Compound & Space group & Case & Theory & Result & measured \\
\hline
FeTi$_{2}$Si$_{2}$ & P4/mbm, No. 127 & +1.5% biaxial strain parallel to (100), zero out-of-plane strain & PET-OMat-S (machine-learned potential) & strain energy per atom 6.599 meV per atom; mean biaxial stress (tension positive) 4.938 GPa & - \\
C$_{6}$H$_{8}$N$_{2}$O$_{2}$ & P2$_{1}$/c, No. 14 & external pressure of 4.5 GPa & r2SCAN+D3(BJ) & a-axis lattice constant 3.578 Å; lattice parameter b 8.579 Å; cell parameter along the c axis 8.466 Å; mass per unit volume 1.814 g/cm^3; average nearest-neighbour interatomic distance 1.159 Å; shortest C–X distance (X in the first shell) 1.080 Å & C6H8N2O2 (P21/c): a = 3.997, b = 8.918, c = 8.925 Å (single crystal, 173 K, single-crystal X-ray diffraction, on the paper's own axes) \\
Ta2GeSeTe & P3m1 & - & LDA & cell volume per atom 21.1 A^3/atom & - \\
CaCuZnGe$_{2}$ & I-4m2, No. 119 & - & GGA-PBEsol & cell volume per atom 17.6 A^3/atom & - \\
Ba3V2O8 & R-3m & -1% biaxial strain in the (0001) plane & evGW@r2SCAN & theoretical VBM–CBM gap 7.22 eV & unstrained Ba3V2O8 (R-3m): optical gap 3.57 eV (powder, diffuse reflectance edge) \\
Ca$_{5}$Bi$_{2}$O$_{2}$ & P4/mmm, No. 123 & +3.6% biaxial strain parallel to (001), zero out-of-plane strain & RS-DDH & theoretical E$_{g}$^dir 1.436 eV; median ħω of optical transitions 4.126 eV & - \\
TaV$_{2}$Si$_{6}$ & C222, No. 21 & external pressure of 5 GPa & GGA-PBEsol & cell volume per atom 12.8 A^3/atom & - \\
Cd$_{4}$PbTe$_{5}$ & R-3m, No. 166 & - & r²SCAN & cell volume per atom 29.3 A^3/atom & - \\